Computed values

Within PBEsol+DMFT, K3NbS4 (space group I-43m) is found to have a calculated E_gap of 2.50 eV. Within HSE06+D3(BJ), MgThBr6 (space group P-31m) is found to have a calculated E_gap of 4.59 eV. Within PBEsol+DMFT, MnBi2 (space group Pnnm) (remark: not the ground state) is found to have a calculated E_gap of 0.00 eV. Within hybrid DFT (HSE06), Li3Zn (space group Fm-3m) is found to have a calculated E_gap of 0.00 eV. LiZn2AlS4 (space group I-42m) was studied in DSH, where its calculated E_gap equals 4.89 eV. BaCaZn2In2 (space group P-3m1) was studied in hybrid DFT (HSE06), where its calculated E_gap equals 0.00 eV. FrAg3S2 (space group P-3m1) was studied in PBEsol0, where its calculated E_gap equals 3.61 eV. Within r²SCAN+SOC, In2Ga3P3As2 (space group R3m) (+1.5% biaxial strain in the (11-20) plane, other dimensions held) is found to have a calculated E_gap of 0.27 eV. YInO3 (space group Pnma) (+3% biaxial strain in the (001) plane) was studied in DSH+SOC, where its calculated E_gap equals 5.11 eV. In the lab, unstrained YInO3 (P63cm) shows a band gap of 3.8 eV (powder, diffuse reflectance edge). CuGaI4 (space group I-4) (at 2 GPa) was studied in r²SCAN-L, where its calculated E_gap equals 1.64 eV. Within hybrid DFT (HSE06), Cu6Zn2N (space group Fm-3m) is found to have a calculated E_gap of 0.00 eV. Cu2SiS3 (space group Imm2) (on the lattice of Cu2GeS3) was studied in HSEsol, where its calculated E_gap equals 1.06 eV. When unstrained Cu2SiS3 (phase not stated) is measured, the band gap is 2.56 eV. MgCdZn3S5 (space group R3m) (-1% biaxial strain in the (0001) plane) was studied in DFT (r2SCAN), where its calculated E_gap equals 2.30 eV. HfP2O6F2 (space group P-3m1) was studied in RS-DDH, where its calculated E_gap equals 8.95 eV. Within hybrid DFT (HSE06), Cu2ZnSiS2Te2 (space group C2) (+1.5% biaxial strain in the (001) plane) is found to have a calculated E_gap of 1.76 eV. Within mBJ, Cd2AgGaTe4 (space group I-42m) (on the lattice of Mg2AgGaTe4) is found to have a calculated E_gap of 1.48 eV. Within hybrid DFT (HSE06), In3B2NAs4 (space group R3m) is found to have a calculated E_gap of 0.00 eV. Within DD-RSH-CAM+SOC, K2Ta2SeS3 (space group P3m1) is found to have a calculated E_gap of 1.15 eV. ErCoZn (space group Imma) was studied in PBEsol+DMFT (remark: 4f levels left out), where its calculated E_gap equals 0.00 eV. Within hybrid DFT (HSE06), AgY2AsTe2 (space group I-4m2) is found to have a calculated E_gap of 1.43 eV. Within DD-RSH-CAM, CsNaS (space group P-6m2) is found to have a calculated E_gap of 3.79 eV. Within r²SCAN+rVV10, chalcopyrite AuInTe2 is found to have a calculated E_gap of 0.00 eV. Within hybrid DFT (HSE06), La4Mg3Ga (space group R-3m) (at 3 GPa) is found to have a calculated E_gap of 0.00 eV. CrB-type YGe (space group Cmcm) (+1.2% shear strain between [010] and [100]) was studied in DFT-LDA, where its calculated E_gap equals 0.00 eV. When unstrained YGe (Cmcm) is measured, the band gap is 0 eV (metallic, no gap).